Calculations on CaO6Sr2W (space group #225) (under 2 GPa) with PBEsol yield a lattice parameter a of 8.178 Å, a volumetric mass density of 6.014 g/cc, a mean distance to the closest neighbouring atom of 2.130 Å, a shortest bond length from Sr to its first coordination sphere of 2.895 Å, a first-shell Sr bond distance (max.) of 2.895 Å and a volume strain εV of -1.500 %. Calculations on B82 InNi2 (under 6 GPa) with PBE yield a cell volume per atom of 13.5 Å3/atom. Measurements on InNi2 (P63/mmc) at ambient pressure find a volume of 12.97 Å³/atom (diffraction). Calculations on ordered CrW0.5Mo0.5N2 (space group #156) (-1.2% equibiaxial strain in (0001)) with PBEsol (remark: doubtful) yield a cell volume per atom of 8.8 Å3/atom. Calculations on CN2NbW2 (space group #6) with PET-MAD-S 1.6 (machine-learned potential) yield an E_form of -0.44 eV atom⁻¹. Calculations on ordered In0.5Ga0.25Al0.25P (space group #8) (ε_biax = -3% in the (001) plane, all other strains zero) with r2SCAN yield a calculated Eg of 1.62 eV. Experiment gives unstrained In0.5Ga0.25Al0.25P (alloy, F-43m) a band gap of 2.25 eV (disordered alloy, at direct-indirect crossover composition). With PBE+D3(BJ), we obtain for Sn5MgO6 (space group P4mm) (+1.6% biaxial strain in the (001) plane) a calculated smallest valence-to-conduction band gap at the same k-point of 1.564 eV. With GW (G0W0@PBE), we obtain for wurtzite MgO (space group P63mc) (at 6 GPa) a calculated smallest valence-to-conduction band gap at the same k-point of 5.953 eV. Experiment gives MgO (rock-salt, Fm-3m) at ambient pressure a band gap of 7.8 eV (approximate). Calculations on InNi2Sn (space group #225) with PBE yield an average DOS within approximately ±0.2 eV of the Fermi level of 0.336 states/eV per atom and a Fermi velocity averaged over the Fermi surface of 7.834 10⁵ m/s. With PBEsol, we obtain for rock salt ClRb a volumetric mass density of 2.866 g/cc, a mean distance to the closest neighbouring atom of 3.272 Å, a lattice parameter a of 6.544 Å and an average distance from the Cl site to its 6 nearest neighbors of 3.272 Å. As measured, it has a density of 2.76 g/cm³ (NaCl type) and a = 6.58 Å. With PW91, we obtain for Hf2ZrTiN4 (space group Cmmm) a calculated Eg of 0.00 eV. Calculations on ordered Sn0.4Ge0.2Si0.4 (space group #160) (+2% equibiaxial strain in (0001)) with LDA yield a cell volume per atom of 25.9 Å3/atom. With PBE, we obtain for ordered Cd2Sn0.5Si0.5O4 (space group #216) a bulk modulus K of 131 GPa. Calculations on Ga2Al2PSb3 (space group P-4m2) with PBE yield a hole effective mass (harmonic mean over directions) of 0.103 m_0. With vdW-DF-cx, we obtain for HgLi3 (space group #139) a Fermi velocity averaged over the Fermi surface of 8.038 10⁵ m/s. With PBE, we obtain for Bi2CaFe6 (space group #156) a largest local spin magnetic moment μ_spin of 2.720 μB. Calculations on AlAuP2Pt10 (space group #47) (+1.5% equibiaxial strain in (001)) with PBE yield a cell volume per atom of 15.8 Å3/atom.